First-principles data

formula & symmetry & case & theory & result & experimental value \\
\hline
ScSbO4 & P21212 & (011) surface & r²SCAN & valence band maximum below the vacuum level 7.08 eV & - \\
Al₂Te₃ (aluminum telluride) & Imm2 & start: r²SCAN & G0W0@r2SCAN & G0W0-corrected r2SCAN minimum direct band gap 2.20 eV; minimum direct gap minus fundamental gap from G0W0 on top of r2SCAN 0.00 eV & Al2Te3 (hexagonal, P63mc): band gap 2.3 eV \\
ScOBr & Pmmn & - & HSE06 & calculated VBM–CBM gap 4.81 eV & - \\
SbSiTe₃ & R3̄ & - & DD-r2SCANH with spin-orbit coupling & calculated VBM–CBM gap 0.73 eV & band gap 0.6 eV (powder, optical absorption edge) \\
Ba2AuAs & Cmcm & - & r2SCAN+rVV10 & total magnetic moment per atom 0.00 μ_B/atom & - \\
LiGaGe2N4 & I-4 & - & HSE06 & formation energy from the elements -0.41 eV per atom & - \\
MgGeN₂ (magnesium germanium nitride) & Pca2₁ & - & r2SCAN+rVV10 & LTC in the direction of easiest heat flow at 300 K from the phonon Boltzmann equation at the r2SCAN level 49.49 W/(m·K) & - \\
beta-copper pyrovanadate & - & - & r2SCAN+U & bulk modulus B 84 GPa & bulk modulus 53.9 GPa (single crystal, single-crystal X-ray diffraction in helium) \\